| Crystal | Symmetry | System | Functional | Remark | Result | measured |
|---|---|---|---|---|---|---|
| triclinic CoGe$_{2}$F$_{6}$ | P$\bar{1}$ | lattice parameters set to CrGe$_{2}$F$_{6}$ values | rev-vdW-DF2 | - | magnetic moment per atom 0.33 μB/atom | - |
| rhombohedral La$_{2}$ZnPtO$_{6}$ | R$\bar{3}$ | - | DD-RSH-CAM | - | calculated min. direct gap 4.418 eV | - |
| CrW3C2N2 | P3m1 | - | DFT (r2SCAN) | - | DOS near E$_{F}$ (about ±0.2 eV) 0.328 states/eV per atom | - |
| cubic barium zirconium oxide | - | - | HISS | doubtful | directionally averaged hole effective mass (harmonic mean) 1.165 m₀ | - |
| tetragonal TiSnS$_{4}$ | P$\bar{4}$m2 | - | DFT (r2SCAN) | - | electron effective mass 0.53 m₀ | - |
| orthorhombic MoIr$_{3}$ | Cmcm | - | HISS | - | DOS near E$_{F}$ (about ±0.4 eV) 0.448 states/eV per atom | - |
| Cr8Co | I4/mmm | -1.2% uniaxial strain along [100] | MEAM (force field) | - | strain energy 1.227 meV per atom; longitudinal stress in uniaxial tension (+) or compression (−) -2.817 GPa | - |
| rhombohedral cadmium metagermanate | R3c | lattice parameters set to ZnGeO$_{3}$ values | DFT (r2SCAN) | - | photon energy at which the absorption coefficient reaches 10 μm⁻¹ 4.891 eV; optical reflectance for 589 nm light 11.59 %; index of refraction at 589 nm 2.032; k at 589 nm 0.000; index of refraction at 193 nm 2.371; k at 193 nm 0.494 | - |
| tetragonal Ta$_{4}$RhNi | I422 | - | hybrid DFT (HSE06) | - | elastic constant C$_{33}$ 425.4 GPa; elastic constant C$_{44}$ 93.49 GPa; Poisson's ratio (Voigt–Reuss–Hill average) 0.358; v$_{L}$ (polycrystal) 4.728 km s⁻¹; polycrystalline transverse sound velocity 2.222 km s⁻¹; elastic-constant Debye temperature T$_{D}$ 294.5 K | - |
| orthorhombic PuIn$_{2}$ | Cmmm | - | hybrid DFT (HSE06) | not the ground state | DOS near E$_{F}$ (about ±0.4 eV) 0.417 states/eV per atom; maximum site-projected spin moment 5.003 Bohr magnetons | - |
| tetragonal MnPtNi$_{2}$N | P4/mmm | ↑↑↓ | DFT (r2SCAN) | - | magnetic moment per atom 0.42 μB/atom | - |
| hexagonal TiCu$_{2}$Al | P6$_{3}$/mmc | ε$_{biax}$ = -0.75% in the (0001) plane | r2SCAN-L | - | DOS near E$_{F}$ (about ±0.2 eV) 0.462 states/eV per atom; strain energy 1.254 meV per atom; half-trace of the in-plane stress tensor (compression negative) -2.331 GPa | - |
| orthorhombic Nb$_{4}$Ni$_{3}$Rh | Pmmm | - | PET-OMat-S (machine-learned potential) | - | E$_{form}$ -0.20 eV per atom | - |
| tetragonal SnMgS$_{2}$ | I$\bar{4}$2d | - | DFT (r2SCAN) | - | E$_{form}$ -0.84 eV per atom | - |
| SiS2 | P63/mmc | - | DFT-LDA | - | DOS near E$_{F}$ (about ±0.2 eV) 0.174 states/eV per atom; energy per atom referenced to the P6322 structure 169.5 meV per atom | - |
| rhombohedral TaZrCN | R$\bar{3}$m | lattice parameters set to TaNbCN values | TPSS | - | DOS near E$_{F}$ (about ±0.2 eV) 0.268 states/eV per atom | - |
| tetragonal MgCdPbHgSe$_{4}$ | I$\bar{4}$ | - | DFT (r2SCAN) | - | calculated min. direct gap 1.830 eV | - |
| monoclinic Sc$_{4}$S$_{2}$TeSeCl$_{4}$ | Cm | - | rev-vdW-DF2 | doubtful | electron effective mass 1.09 m₀ | - |
| tetragonal PbMgSeTe | P4mm | - | DFT (r2SCAN) | - | mass per unit volume 6.293 g/cc; mean nearest-neighbor separation 2.875 Å; lattice parameter a 4.321 Å; c-axis length 12.38 Å; mean bond length between the Mg site and its 6 nearest neighbours 3.082 Å | - |
| trigonal Ti$_{2}$Sn$_{3}$S$_{4}$Se$_{6}$ | P3m1 | - | rev-vdW-DF2 | - | cell volume per atom 23.3 Å³/atom | - |
| tetragonal Mn$_{2}$FePtPd$_{2}$ | P4mm | - | optB88-vdW | not the ground state | DOS near E$_{F}$ (about ±0.2 eV) 0.625 states/eV per atom; spin polarisation in the vicinity of the Fermi level -50.87 %; maximum site-projected spin moment 3.756 Bohr magnetons | - |
| tetragonal UCoGa$_{5}$ | P4/mmm | +3% [001] uniaxial strain | DFT (r2SCAN) | - | lattice parameter a 4.170 Å; c-axis length 6.827 Å; mass per unit volume 9.033 g/cc; mean nearest-neighbor separation 2.598 Å; minimum distance from Co to its nearest neighbors 2.458 Å; longest center-to-vertex distance in the Co coordination polyhedron 2.458 Å | unstrained UCoGa5 (HoGa5Co type, P4/mmm): density 8.88 g/cm³ (single crystal, X-ray density, X-ray diffraction); unstrained UCoGa5 (P4/mmm): a = 4.233, c = 6.723 Å (diffraction) |
| tetragonal Ba$_{2}$HfGeO$_{6}$ | P4/mmm | - | DFT (r2SCAN) | - | photon energy at which the absorption coefficient reaches 10 μm⁻¹ 4.770 eV; optical reflectance for 589 nm light 13.22 %; index of refraction at 589 nm 2.143; k at 589 nm 0.000; index of refraction at 193 nm 2.699; k at 193 nm 0.920 | - |
| monoclinic In$_{2}$SnGeTe$_{4}$ | P2/m | - | hybrid DFT (HSE06) | - | calculated bandgap 0.00 eV | - |